First-principles data

According to DFT (r2SCAN), YC₆ in #221 (remark: doubtful) has a cell volume per atom of 9.6 A^3/atom.
At the SCAN level, wurtzite BeO in P63mc (at 10 GPa) shows a cell volume per atom of 6.6 A^3/atom. As measured, BeO (P63mc) at ambient pressure has a volume of 6.90 Å³/atom (diffraction).